Computed values

compound  space group  system  expt.  functional  remark  result
Al4 As1 Ga1 Sb4  R3m  -  -  PET-OMAD-S (machine-learned potential)  -  G_Hill 28.93 GPa; polycrystalline Young's modulus (Hill) 73.27 GPa; elastic constant C11 94.97 GPa; elastic constant C12 31.84 GPa; elastic constant C13 28.23 GPa; elastic constant C33 103.5 GPa
Se5 V1  Cmcm  opposite spins on successive (001) layers  -  r²SCAN+D3(BJ)  -  net spin moment 0.0 μB/atom
Mn1 Ni6 Zn1  P-6m2  uniaxial [1-100] strain of -2.4%  -  GGA-PBEsol  -  net spin moment 0.7 μB/atom
Cu2 Sb1 Sn1  Cmmm  -  -  GGA-PBEsol  without LO-TO splitting  top zone-centre optical mode 162 cm⁻¹
C2H7N3O2  P-1  external pressure of 3 GPa  -  r²SCAN+D3(BJ)  without LO-TO splitting  top zone-centre optical mode 3320 cm⁻¹
Nb12 Ta2 Ti1  I4/m  uniaxial [001] strain of -0.75%  -  HSE  -  density of states within about 0.4 eV of the Fermi energy 1.160 states/eV per atom; strain energy 0.451 meV per atom; uniaxial stress σ (positive in tension) -1.017 GPa
Br1 I11 Pb4 Sr2  Pm  -  -  vdW-DF-C09  doubtful: it includes the strain energy of another functional's geometry  enthalpy of formation -1.5 eV per atom
Al6 B1 Ga1 N8  P3m1  at the lattice parameters of InAl6BN8  -  r²SCAN  -  electron band mass 0.30 m0
C3 N6 Y2  C2/m  uniaxial [010] strain of -1%  -  r²SCAN  -  strain energy 0.524 meV per atom; uniaxial stress σ (positive in tension) -1.097 GPa
SnCl2F  I4/mmm  at 4 GPa  -  HSE  -  calculated Eg 1.7 eV
NiAs-type CrS  P6_3/mmc  at the lattice parameters of NbS  -  PET-OMat-S (machine-learned potential)  -  incompressibility 10 GPa
Co1 Cu4 Ni3  R3m  -  -  MACE-MPA-0 (machine-learned potential)  -  minimum optical phonon frequency ω_min at the Γ point (imaginary modes negative) 47.20 cm⁻¹
body-centered tetragonal NbO2  I4_1/a  biaxially strained by +0.5% in the (001) plane  unstrained NbO2 (I41/a): volume 11.69 Å³/atom (diffraction)  rev-vdW-DF2  -  mean atomic volume 12 Å3/atom
TaCo2Ga  P4/mmm  -  -  PET-OMat-S (machine-learned potential)  -  elastic constant C44 84.67 GPa; Poisson's ratio (Hill) 0.342; longitudinal wave speed cL in a polycrystal 4.821 km s⁻¹; S-wave velocity of the polycrystalline material 2.364 km s⁻¹; θD from the mean sound velocity 333.1 K
Mg5 Y1  P6/mmm  -  -  r²SCAN  -  density of states within about 0.2 eV of the Fermi energy 0.509 states/eV per atom; relative energy vs. the Cmmm polymorph 40.84 meV per atom
CdZn2Te3  P3m1  -  -  Stillinger-Weber (force field)  -  mean atomic volume 30 Å3/atom
Na2PbSiSe4  I-42m  -  -  HSE12s  -  calculated min. direct gap 2.874 eV
Hg1 Mg3 S7 Zn3  R3m  -  -  PET-OMat-S (machine-learned potential)  -  G_Hill 22.92 GPa; polycrystalline Young's modulus (Hill) 60.82 GPa; elastic constant C11 94.01 GPa; elastic constant C12 41.20 GPa; elastic constant C13 37.43 GPa; elastic constant C33 106.2 GPa
TiNi2Zn  P4/mmm  -  -  HSEsol  -  calculated Eg 0.0 eV
Ag3 Cd1 Ti4 Zr4  I4mm  -  -  r²SCAN+SOC  -  enthalpy of formation -0.1 eV per atom
Cl6 Cr1 Cs2 Pb1  Fm-3m  opposite spins on successive (001) layers  -  GGA-PBEsol  -  calculated Eg 0.0 eV
Si5 Sn3 Y4  C2  -  -  r²SCAN+SOC  -  density of states within about 0.4 eV of the Fermi energy 0.386 states/eV per atom
At2 C1 Y2  P-3m1  at the lattice parameters of In2CAt2  -  r²SCAN+D3(BJ)  -  ⟨dNN⟩ 2.793 angstrom; avg. NN distance at the Y site (3 neighbors) 2.552 angstrom
As1 Cs5 Li1 Sb1  R3m  -  -  r²SCAN  -  enthalpy of formation -0.5 eV per atom